With HSE06, we obtain for a (110) slab of tetragonal MnPd4Cu4 (I4/mmm, #139) (11.1 Å film) a workfunction of 4.78 eV. With PBEsol, we obtain for Na substituting for Sn in Ruddlesden-Popper Ba2SnO4 (I4/mmm) (1 in 5) (remark: doubtful: differences from other cells or methods may come from unequal k-meshes, smearings or other settings) a largest local magnetic moment (spin contribution) of 0.506 μB. With TPSS, we obtain for iodine replacing selenium (I_Se) (site 2 of 2) in monoclinic Pb2SeTe (P2/m, #10) (1 in 6) (remark: doubtful: the cells may differ in a second way, such as a distortion that only some of them made, so their differences needn't come from the stated change) a calculated widest gap in the density of states around EF of 0.512 eV. Experimentally, undoped PbSe0.5Te0.5 (alloy, Fm-3m) has a band gap of 0.3 eV (300 K, optical gap). With r2SCAN, we obtain for a (100) slab of tetragonal YTaGe (P4/nmm, #129) (10.0 Å film) an average nearest-neighbor distance ⟨dNN⟩ of 2.800 Å, a film thickness t from the outermost nuclear positions of 8.217 Å and a minimum distance between any two atoms of 2.682 Å. Calculations on tetragonal MgZr2Mo (P4/mmm, #123) with PET-MAD-S 1.6 (machine-learned potential) yield an average volume per atom of 21.1 A^3/atom. With HISS, we obtain for a (10-10) slab of hexagonal GdPdTl (P-62m, #189) (6.7 Å film) a workfunction of 3.46 eV. With LDA, we obtain for a neutral molybdenum-on-tungsten antisite (Mo_W) in tetragonal WMo7 (P4/mmm, #123) (32-atom cell) a density of states N(E) averaged over approximately EF ± 0.4 eV of 0.683 states/eV per atom. With MACE-MPA-0 (machine-learned potential), we obtain for a neutral aluminum vacancy (V_Al) (site 4 of 4) in trigonal InGaAl4P6 (P3m1, #156) (48-atom cell, from the pure elements) a formation energy E_f of 3.51 eV. Calculations on the (100) surface of Sc2NiIn2Sn4 (Cmmm) (8.5 Å film) with N12 yield a density of states N(E) averaged over approximately EF ± 0.2 eV of 0.698 states/eV per atom. Calculations on Be substituting for Bi in Bi2Si3O9 (P63/m) (1 in 4) with PBEsol+D3 yield a calculated widest gap in the density of states around EF of 4.205 eV and a calculated energy of the lowest unoccupied state relative to the highest occupied state of 0.000 eV. With r2SCAN, we obtain for a neutral hafnium-on-gallium antisite (Hf_Ga) in hexagonal Hf3Ti7Ga3Sb3 (P-62m, #189) (32-atom cell) a mean outward relaxation of the nearest neighbours around the defect of 0.033 Å and a maximum host-atom displacement of 0.254 Å. With LDA, we obtain for a (10-10) slab of hexagonal Nb2Co3Sn (P6_3/mmc, #194) (12.9 Å film) a workfunction of 4.05 eV. Calculations on the (11-20) surface of FrPbCO3F (P-6m2) (13.5 Å film) with MS-B86bl yield an ionization potential (IP) of 5.27 eV. With HSE06, we obtain for the (100) surface of PbZrO3 (P21/c) (13.9 Å film) a calculated bandgap energy of 3.94 eV. Calculations on Mn4NiAuN2 (P-6m2) with SevenNet-0 (machine-learned potential) yield an arithmetic mean of the Voigt and Reuss shear moduli of 35.74 GPa, a Hill-averaged Young's modulus of 97.59 GPa, an elastic tensor component C11 of 199.0 GPa, an elastic tensor component C12 of 112.3 GPa, an elastic tensor component C13 of 93.79 GPa and an elastic tensor component C33 of 128.6 GPa. With r2SCAN+SOC, we obtain for a neutral tantalum vacancy (V_Ta) (6-fold site) in trigonal Ti3Ta3C4Si2 (P-3m1, #164) (48-atom cell) a density of states N(E) averaged over approximately EF ± 0.4 eV of 0.294 states/eV per atom.